Computed values

| Compound | Symmetry | Theory | Volume [Å^3/atom] | lab value |
|---|---|---|---|---|
| SrGaPbH | P3m1, no. 156 | r2SCAN | 23 | - |
| V2SCl3 | C2/c | r2SCAN+U+rVV10 | 20 | - |
| Tl2CN2 | P-3m1 | r2SCAN+rVV10 | 21 | - |
| LaYCl6 | P-1 | r2SCAN | 26 | - |
| VReB2 | I4_1md, no. 109 | PBE | 10 | - |
| LaNi2Pt3 | P6/mmm, no. 191 | PBE | 17 | - |
| Be3NbN3 | P6_3/mmc, no. 194 | r2SCAN | 8 | - |
| PtCOCl2 | P4_2/m, no. 84 | r2SCAN+D4 | 22 | volume = 22.04 Å³/atom (diffraction) |